Calculated properties

monoclinic Cu2Pt2AsPS4 (No. 8); HSE06 hybrid DFT; volume 17.0 Å³ per atom
BaScCu2Si2 (P-3m1); HISS; volume 20.1 Å³ per atom
1T-TaSe2, +1.6% uniaxial strain along [11-20]; BEEF-vdW; volume 24.0 Å³ per atom; vs expt.: unstrained TaSe2 (P63/mmc): volume = 21.67 Å³/atom (diffraction)
InNbO4 (P2/c); HSE06 hybrid DFT; volume 12.0 Å³ per atom; vs expt.: volume = 11.96 Å³/atom (diffraction)
cubic silver cadmium iridium hydride (AgCdIrH6) (No. 216); vdW-DF2; volume 10.4 Å³ per atom
15R-ZnS, +0.8% biaxial strain in the (0001) plane; GGA-PBEsol; volume 19.4 Å³ per atom; vs expt.: unstrained ZnS (15-layer polytype, R3m): volume = 19.85 Å³/atom (diffraction)
tetragonal Cu4Ca4SbAs3 (No. 107); GGA-PBEsol; volume 19.7 Å³ per atom
wurtzite BP (P63mc), +1% uniaxial strain along [11-20]; r2SCAN meta-GGA; volume 11.7 Å³ per atom; vs expt.: unstrained BP (F-43m): volume = 11.68 Å³/atom (diffraction)